Calculated properties

WNbC(11$\bar{2}$0) surface (No. 156), thickness t = 4.6 Å
functional: GGA-PBEsol
calculated band gap: 0.00 eV

SnSiO4 (C2221)
functional: HSE
calculated band gap: 4.92 eV

Ta$_3$SiGe$_4$ (No. 215)
functional: GGA-PBE
calculated band gap: 0.00 eV

NaInTe2 (I4/mcm), (101) surface, 10.8 Å film
functional: PBE0@PBE
calculated band gap: 2.24 eV

GaS (No. 166), freestanding sheet, 2L
functional: PBE0@PBE
calculated band gap: 3.54 eV
experiment: GaS (3-layer polytype, R-3m): band gap = 2.55 eV (film, room-temperature photoluminescence)

SnSSe (No. 12), freestanding sheet, 1 layer thick
functional: TPSS
calculated band gap: 1.02 eV
experiment: SnSSe (alloy, P-3m1): band gap = 1.59 eV (nanostructure, diffuse reflectance)

ordered ZnS$_{0.5}$Te$_{0.5}$(11$\bar{2}$0) surface (No. 160), thickness t = 6.1 Å
functional: LDA
calculated band gap: 1.84 eV
experiment: bulk ZnS0.5Te0.5 (alloy): band gap = 2.36 eV

InAl2As3 (Imm2)
functional: HSEsol
calculated band gap: 1.60 eV

ZrSiO4 (F-43m), (110) surface, 5.8 Å film
functional: GGA-PBEsol
calculated band gap: 1.22 eV
experiment: bulk ZrSiO4 (phase not stated): band gap = 6.5 eV

ordered Hf$_{0.5}$Zr$_{0.25}$Ti$_{0.25}$O$_2$(010) surface (No. 35), thickness t = 10.2 Å
functional: GGA-PBE
calculated band gap: 1.48 eV

InScCdO$_4$(11$\bar{2}$0) surface (No. 160), thickness t = 3.5 Å
functional: HSE06+D3(BJ)
calculated band gap: 3.26 eV

InNaSe$_2$ (No. 166)
functional: HSE
calculated band gap: 1.91 eV

ordered In$_{0.5}$Al$_{0.5}$B$_2$N$_3$ (No. 8)
functional: HSE06@PBE
calculated band gap: 4.37 eV

Li$_3$PSe$_4$ (No. 121)
functional: GGA-PBE
calculated band gap: 1.87 eV

BN (No. 187)
functional: LDA (VWN)
calculated band gap: 4.16 eV
experiment: optical gap = 6.04 eV (deep-UV cryogenic micro-photoluminescence of the exciton)

Al$_2$Ru$_3$Si (No. 164)
functional: LAK
calculated band gap: 0.00 eV

GeSi$_2$(11$\bar{2}$0) surface (No. 156), 3.9 Å layer with hydrogen surface passivation
functional: HSE
calculated band gap: 2.85 eV

β-WP$_2$
functional: BLYP
calculated band gap: 0.00 eV
experiment: band gap = 0 eV (a metal, no gap)

TaN(10$\bar{1}$0) surface (No. 189), thickness t = 6.0 Å
functional: GGA-PBE
calculated band gap: 0.00 eV
experiment: bulk TaN (ε, hexagonal, P-62m): band gap = 0 eV (a metal, no gap)

B$_2$CSe (No. 160), freestanding sheet, 1 layer thick
functional: HSE06@PBE
calculated band gap: 1.46 eV

BiNaS$_2$(11$\bar{2}$0) surface (No. 166), thickness t = 4.0 Å
functional: HSE06@PBE
calculated band gap: 3.06 eV
experiment: BiNaS2 (alloy, Fm-3m): band gap = 1.4 eV (nanostructure, optical absorption)

Al2PAs (P3m1), (11-20) surface, 9.9 Å film
functional: GGA-PBE
calculated band gap: 1.67 eV

rutile GeO$_2$
functional: HSE06@PBE
calculated band gap: 3.62 eV
experiment: band gap = 4.68 eV (rutile, 10 K, optical absorption)

As2Se3 (C2/m)
functional: r²SCAN+D4
calculated band gap: 0.61 eV
experiment: As2Se3 (amorphous): optical gap = 1.8 eV (approximate)

BiNa (No. 123)
functional: GGA-PBEsol
calculated band gap: 0.00 eV
experiment: band gap = 0 eV (L1_0, a metal, no gap)

zinc-blende Si$_{0.5}$Ge$_{0.5}$(110) surface, 9.8 Å layer with hydrogen surface passivation
functional: GGA-PBE
calculated band gap: 1.09 eV
experiment: Si0.5Ge0.5 (alloy, amorphous): optical gap = 1.43 eV (film, hydrogenated a-Si,Ge:H, about 50 at.% Ge, magnetron sputtered, Tauc plot)

TlKF$_3$ (No. 225)
functional: GGA-PBE
calculated band gap: 1.75 eV

ordered InSe$_{0.5}$S$_{0.5}$ (No. 160)
functional: HSE06@PBE
calculated band gap: 1.04 eV

Bi$_3$SbSeTe$_5$ (No. 8), freestanding sheet, 1 layer thick
functional: HSEsol
calculated band gap: 1.23 eV

B1 PbTe(001) surface, thickness t = 19.3 Å
functional: HSE
calculated band gap: 1.40 eV
experiment: bulk PbTe (Fm-3m): band gap = 0.3 eV (298 K)

wurtzite ZnSe(10$\bar{1}$0) surface, thickness t = 3.5 Å
functional: GGA-PBE
calculated band gap: 2.23 eV
experiment: bulk ZnSe (wurtzite, P63mc): band gap = 2.83 eV

KCl(001) surface, thickness t = 18.7 Å
functional: PBE+D3(BJ)
calculated band gap: 5.08 eV
experiment: bulk KCl (Fm-3m): band gap = 8.5 eV